Simulation summary

PET-OMat-S (machine-learned potential) run on ordered PtGe0.25Si0.75 (Pm) finished: formation energy per atom = -0.6 eV/atom
PBEsol run on ordered Mg0.75Zn0.25O (Cmmm), (001) in-plane biaxial strain of -3% finished: E(ε) − E(0) = 20.97 meV atom⁻¹, mean biaxial stress (tension positive) = -12.09 GPa
HSE06@PBE run on 2H-aluminium phosphide finished: computed VBM–CBM gap = 2.7 eV; vs observed: AlP (F-43m): band gap = 2.45 eV (300 K, indirect)
PBE+U run on ramsdellite manganese dioxide, +3% biaxial (001) strain at constant perpendicular cell length finished: largest atomic spin magnetic moment = 2.983 μB; vs observed: unstrained MnO2 (rutile, P42/mnm): ordered moment = 2.34 μB (for Mn, neutron scattering)
PBEsol run on willemite-II Si3N4 (I-43d), at 3 GPa finished: lowest zone-centre optic mode frequency (negative when imaginary) = 272.3 cm^-1, average high-frequency dielectric constant = 4.712; vs observed: Si3N4 (phase not stated) at ambient pressure: electronic permittivity = 4
PBE run on ordered NiSi0.25Ge0.75 (Pm), +3% biaxial (100) strain at constant perpendicular cell length finished: density of states within about 0.2 eV of the Fermi energy = 0.325 states/eV per atom, mean biaxial stress (tension positive) = 7.259 GPa
RPBE run on CuZr2 (I4/mmm) finished: density of states within about 0.2 eV of the Fermi energy = 0.618 states/eV per atom, Fermi-surface average of v_F = 3.915 10⁵ m/s
PBEsol run on TiNb3Co8 (P-4m2) finished: density of states within about 0.4 eV of the Fermi energy = 1.473 states/eV per atom
Tersoff (force field) run on wurtzite gallium(III) arsenide (P63mc) finished: G_VRH = 39.20 GPa, polycrystalline Young's modulus (Hill) = 99.86 GPa, elastic modulus C11 = 126.8 GPa, elastic modulus C12 = 46.43 GPa, elastic modulus C13 = 47.39 GPa, elastic modulus C33 = 125.8 GPa; vs observed: GaAs (F-43m): shear modulus = 46.6 GPa, Young's modulus = 119 GPa (single crystal)
PBEsol+U run on HfSiO4 (C2) (remark: doubtful) finished: directionally averaged hole effective mass (harmonic mean) = 2.093 m₀
HSE06@PBE run on PbSnCl4, sheet, +4% uniaxial strain along a shortest lattice vector (remark: doubtful: the step to a band edge, which was taken from another method's bands, may not hold here) finished: ionisation energy = 7.4 eV
r2SCAN run on Tl4PbTe3 (I4/mcm), (001) in-plane biaxial strain of +2.25% finished: volume = 34 Å³ per atom; vs observed: unstrained Tl4PbTe3 (I4/mcm): volume = 31.96 Å³/atom (diffraction)
PET-OMat-S (machine-learned potential) run on iron diselenide (P-3m1) (remark: not the ground state; doubtful: it includes the strain energy of another functional's geometry) finished: energy relative to the Pnnm phase = 134.5 meV atom⁻¹
PW91 run on HfSiC2 (R3m) (remark: doubtful: it includes the strain energy of another functional's geometry) finished: formation energy per atom = -0.1 eV/atom
PBE0 run on HfZrTiO6 (P3m1) finished: computed direct band gap = 4.203 eV
r2SCAN run on ordered Hf0.5Zr0.5N (P-6m2), -3% axial strain along [0001] at fixed cross-section finished: density of states within about 0.4 eV of the Fermi energy = 0.217 states/eV per atom, σ_uniaxial (tensile > 0) = -18.67 GPa
GFN1-xTB (tight binding) run on Ga3AlP3As (Cm), +3% biaxial strain in the (001) plane finished: volume = 23 Å³ per atom
AM05 run on AuCu3-type MgPd3 (remark: doubtful) finished: Fermi-surface average of v_F = 3.292 10⁵ m/s
HSE06@PBE run on rock-salt lead(II) selenide (Fm-3m) finished: computed direct band gap = 0.757 eV; vs observed: smallest direct gap = 0.29 eV (rocksalt, 300 K, direct)
B3LYP run on NaCaAsO4 (Pnma), +4.5% biaxial (001) strain at constant perpendicular cell length finished: computed direct band gap = 5.438 eV
PBEsol run on ordered PdIn0.5Al1.5 (Fmm2) finished: formation energy per atom = -0.5 eV/atom
rSCAN run on WReS4 (P-6m2) finished: density of states within about 0.2 eV of the Fermi energy = 0.609 states/eV per atom
MS2 run on NdOCl (P4/nmm) finished: density of states within about 0.2 eV of the Fermi energy = 1.327 states/eV per atom, spin polarisation in the vicinity of the Fermi level = 100 %, largest atomic spin magnetic moment = 2.704 μB
r²SCANh run on ordered In2S1.5Se1.5 (R32), (10-10) in-plane biaxial strain of -1.2% finished: computed direct band gap = 0.578 eV